Calculated properties

According to PET-MAD-S 1.6 (machine-learned potential), HfZr4Ti3Si8 [Pm] (-0.75% biaxial strain in the (001) plane) has a volume of 16.4 Å³/atom. At the DFT-PBE level, hexagonal ordered W0.25Mo0.75N [P-6m2, hexagonal] shows a volume of 10.2 Å³/atom. At the DFT-PBE level, trigonal Ga3Al2BN6 [P3m1, trigonal] (lattice fixed to that of Sc3Al2BN6) shows a mean distance to the nearest neighbour of 1.912 Å and a mean distance from the Ga site to its 4 nearest neighbours of 2.019 Å. According to SevenNet-l3i5 (machine-learned potential), monoclinic SnC2O6 [C2, monoclinic] (remark: without LO-TO splitting) has a highest zone-center phonon frequency of 1093 cm-1. According to DFT-PBE, tetragonal Ba2SnTiO6 [P4/mmm, tetragonal] (-1% biaxial strain parallel to (110)) has a mean electron effective mass of 0.66 m_e. According to SevenNet-0 (machine-learned potential), monoclinic Nb2Se3 [P2_1/m, monoclinic] (-0.5% biaxial strain parallel to (001)) has a volume of 20.8 Å³/atom. Experiment gives unstrained Nb2Se3 (P21/m) a volume of 20.02 Å³/atom (diffraction). According to DFT (LDA), hexagonal Ga2BiBr [P-6m2, hexagonal] has a volume of 28.9 Å³/atom. At the SevenNet-l3i5 (machine-learned potential) level, low quartz (silica) (at 4.5 gigapascals) shows a volume of 12.0 Å³/atom. In the lab, SiO2 (P3121) at ambient pressure shows a volume of 12.58 Å³/atom (diffraction). At the GW (G0W0 from PBE) level, WMoSe2Te2 [P3m1] shows a calculated smallest direct gap of 1.530 eV. According to MACE-MPA-0 (machine-learned potential), monoclinic CoNiGeSi [P2_1/m, monoclinic] (+2.25% axial strain in the [001] direction) has a volume of 12.7 Å³/atom. According to HSE06@PBE, Cd4SSe2Te [Pm] (+2% biaxial strain in the (001) plane, other dimensions held) has a calculated band gap of 0.95 eV. According to PET-MAD-S 1.6 (machine-learned potential), a sheet of tantalum disulfide (TaS2) (biaxially strained in plane by +0.75%) (remark: without LO-TO splitting) has a highest zone-center phonon frequency of 356 cm-1. At the DFT-PBE level, orthorhombic ordered AgGa0.5Al0.5S2 [Aem2, orthorhombic] shows a density of 4.109 g/cm³, a mean distance to the nearest neighbour of 2.325 Å, a lattice constant a of 8.115 Å, a lattice constant b of 7.954 Å and a lattice constant c of 11.04 Å. At the DFT-PBE level, orthorhombic MoCrO4 [Cmmm, orthorhombic] (remark: doubtful: the cell's symmetry or starting geometry may have kept it from a lower structure) shows a lattice constant b of 6.739 Å, a lattice constant c of 2.862 Å, a density of 5.576 g/cm³ and a mean distance to the nearest neighbour of 1.946 Å. At the DFT-PBEsol level, orthorhombic LiCuGa2S4 [Ama2, orthorhombic] shows an energy relative to the I-4 order of 56.76 meV/atom. At the DFT-PBEsol level, rhombohedral Zn2AsI [R3m, rhombohedral] shows an elastic constant C33 of 31.78 GPa and an elastic constant C44 of 4.85 GPa. At the DFT-HSE06 level, a sheet of ordered W0.5Mo0.5S1.5Se0.5 (remark: doubtful) shows an ionization energy of 6.25 eV. According to PET-MAD-S 1.6 (machine-learned potential), cubic CdAg2Sn [Fm-3m, cubic] has a volume of 20.1 Å³/atom. According to revPBE, orthorhombic Zr2NiAuIn [Cmmm, orthorhombic] has a volume of 19.4 Å³/atom. At the r2SCAN+rVV10 level, trigonal HfMo2N3 [P-3m1, trigonal] (remark: doubtful: it includes the strain energy of another functional's geometry) shows a formation energy of -0.87 eV/atom. At the DFT-PBEsol level, zinc telluride (ZnTe) (remark: without LO-TO splitting) shows a highest zone-center phonon frequency of 182 cm-1. When ZnTe (F-43m) is measured, the highest zone-centre phonon is 177 cm⁻¹ (zinc blende, single crystal, 300 K, off-resonance Raman). According to DFT-PBEsol, tetragonal NaCuO [I4/mmm, tetragonal] (+2% biaxial strain parallel to (001)) has a calculated band gap of 1.19 eV. According to DFT (LDA), TaIrCo2 [P4/mmm] has a volume of 12.5 Å³/atom. According to DFT-PBE, tetragonal ordered Sc0.5Ga0.5N [P4/mmm, tetragonal] has a formation energy of -0.89 eV/atom. At the DFT (LDA) level, trigonal ordered In0.5Ga0.5P0.75Sb0.25 [P3m1, trigonal] (remark: doubtful) shows a density of states within about 0.2 eV of the Fermi level of 0.112 states/eV per atom. At the WC level, InAlPSb [P-4m2] shows a shear modulus (Hill average) of 29.33 GPa, a Young's modulus (Hill average) of 75.60 GPa, an elastic constant C11 of 106.6 GPa, an elastic constant C12 of 27.19 GPa and an elastic constant C13 of 45.96 GPa. According to DFT-r2SCAN, monoclinic CoNi3Ge2Si2 [Pm, monoclinic] has a formation energy of -0.34 eV/atom. According to DFT-r2SCAN, beta-germanium nitride (+0.75% biaxial strain parallel to (0001)) (remark: doubtful: it includes the strain energy of another functional's geometry) has an energy relative to the unstrained cell of -0.943 meV/atom. According to DFT (LDA), hexagonal ordered W0.5Mo0.5Se2 [P-6m2, hexagonal] (+3% biaxial strain parallel to (0001)) has an energy relative to the unstrained cell of 24.20 meV/atom and a mean in-plane stress, positive in tension of 6.423 GPa. According to DFT-r2SCAN, orthorhombic ordered Sn0.5Si1.5GeC [Pmm2, orthorhombic] has a density of states within about 0.2 eV of the Fermi level of 0.251 states/eV per atom. At the DFT-r2SCAN level, trigonal ordered Hg0.5Zn0.5Se [P3m1, trigonal] (+2% biaxial strain parallel to (0001)) shows an energy relative to the unstrained cell of 5.732 meV/atom and a mean in-plane stress, positive in tension of 1.781 GPa. According to r2SCAN+D3(BJ), tetragonal ordered Ge0.2Si0.8C [I-4m2, tetragonal] has a volume of 10.5 Å³/atom.